Simulation summary

Task: estimate the DFT-LDA result for a (112̄0)-oriented surface of rhombohedral CrTe₂Zn [R3̄m, no. 166] (5.9-Å-thick slab) (remark: not the ground state).
Answer: work function 4.6 eV

Q: What does HSE06@PBE give for trirutile-type magnesium ditantalate?
A: The theoretical smallest direct gap is 4.821 eV.
When it is measured, the optical gap is 4.28 eV (at an unstated temperature, from the absorption edge in transmission, on a single crystal).

Q: What does DFT (PBEsol) give for Ge [Ia-3]?
A: The volume is 21 Å³/atom.
In the lab, Ge (Fd-3m) shows a volume of 22.63 Å³/atom (diffraction).

Task: estimate the DFT (PBEsol) result for a (111)-oriented surface of face-centered cubic gold (4.7-Å-thick slab).
Answer: surface energy 1.0 J/m2
In experiments on Au (Fm-3m), the mean surface energy is 1.39 J/m² (polycrystal).

Task: estimate the SCAN result for neutral H in an interstitial position in alpha-cristobalite silicon(IV) oxide [P4₁2₁2, no. 92] (24-atom host supercell).
Answer: net spin moment of the cell 1 μB and largest spin moment on one atom 0.379 μB

Task: estimate the DFT (PBEsol) result for a (001)-oriented surface of cubic FeRu [Fd3̄m, no. 227] (5.5-Å-thick slab) (remark: not the ground state).
Answer: magnetic moment 1.1 μB/atom

Q: What does DFT-LDA give for a (112̄0)-oriented surface of hexagonal AlGaSr [P6̄m2, no. 187] (4.4-Å-thick slab)?
A: The work function is 2.8 eV.

Task: estimate the PET-OMat-S (machine-learned potential) result for monoclinic NbTa₅W₆ [Cm, no. 8].
Answer: shear modulus (Hill average) 70.99 GPa, Young's modulus (Hill average) 193.4 GPa, highest zone-centre vibration of the computed cell 230.6 cm⁻¹ and energy of mixing from NbW and TaW in the Amm2 structure -4.355 meV/atom

Q: What does EAM (force field) give for monoclinic Co₃Pd₄ [C2/m, no. 12]?
A: The volume is 13 Å³/atom.

Task: estimate the WC result for a sheet of ZrS2.
Answer: theoretical band gap 1.0 eV

Task: estimate the PET-OMat-S (machine-learned potential) result for monoclinic AgH₄Li₃Pt₂ [C2, no. 5] (remark: doubtful).
Answer: bulk modulus 54 GPa

Q: What does DFT (PBE) give for hexagonal Co₃Ir [P6̄m2, no. 187]?
A: The density of states within about 0.4 eV of the Fermi level is 1.144 states/eV per atom, the spin polarisation near the Fermi level is -15.64 % and the largest spin moment on one atom is 1.730 μB.

Q: What does PBE+D3 give for a two-dimensional (2D) nanosheet of rhombohedral ordered InTe₀.₅Se₀.₅ [R3m, no. 160] (layer count 1) (remark: doubtful)?
A: The electron affinity is 4.4 eV.

Q: What does MACE-MPA-0 (machine-learned potential) give for hexagonal ordered Al₃Si₀.₅Ge₀.₅ [P6̄m2, no. 187]?
A: The volume is 16 Å³/atom.

Task: estimate the revTPSS result for Y2TaNbO8 [C2].
Answer: electron effective mass 3.34 m_e

Task: estimate the DFT (r2SCAN) result for rhombohedral CaHfO₆PbZr [R3m, no. 160] (remark: doubtful: the cell and its end members may not have kept one structure).
Answer: energy of mixing from Pb2ZrHfO6 and Ca2ZrHfO6 in the R3m structure 3.635 meV/atom

Q: What does DFT (PBEsol) give for the neutral Sn self-interstitial in trigonal ordered Ge₀.₈₇₅Sn₀.₁₂₅ [P3m1, no. 156] (32-atom host supercell)?
A: The largest shift of a host atom is 1.727 Å.

Task: estimate the HSEsol result for a (100)-oriented surface of orthorhombic ordered InTe₀.₅S₀.₅ [Pmn2₁, no. 31] (6.4-Å-thick slab).
Answer: ionization potential 5.8 eV

Task: estimate the r2SCAN+D3(BJ) result for monoclinic ordered InTe₀.₂₅Se₀.₂₅S₀.₅ [Cm, no. 8].
Answer: lattice constant a 17.34 Å, lattice constant b 4.023 Å, lattice constant c 6.937 Å, density 5.068 g/cm³, mean distance to the nearest neighbour 2.583 Å and β of the conventional cell 98.65 °

Task: estimate the DFT (PBEsol) result for a (110)-oriented surface of tetragonal CrCuFeNi [P4mm, no. 99] (5.2-Å-thick slab) (remark: doubtful).
Answer: density of states within about 0.2 eV of the Fermi level 0.961 states/eV per atom, spin polarisation near the Fermi level -27.66 % and largest spin moment on one atom 2.865 μB

Q: What does DFT (r2SCAN) give for neutral O in an interstitial position in trigonal CHf₂N₂Zr [P3̄m1, no. 164] (24-atom host supercell)?
A: The density of states within about 0.4 eV of the Fermi level is 0.183 states/eV per atom.

Task: estimate the SevenNet-0 (machine-learned potential) result for a neutral Al vacancy (site 2 of 2) in hexagonal tungsten bronze-type aluminium trifluoride (supercell size: 24 atoms, chemical potential limit: F-rich).
Answer: formation energy 3.4 eV

Task: estimate the DFT (PBEsol) result for monoclinic Ge₂HfN₈Si₃ [Cm, no. 8].
Answer: hole mass (harmonic mean over directions) 0.633 m_e

Task: estimate the DFT-LDA result for a neutral I vacancy in orthorhombic CdHgIP [Pmm2, no. 25] (32-atom host supercell, chemical potentials taken from the elemental phases) (remark: doubtful: it includes the strain energy of another functional's geometry).
Answer: formation energy 3.2 eV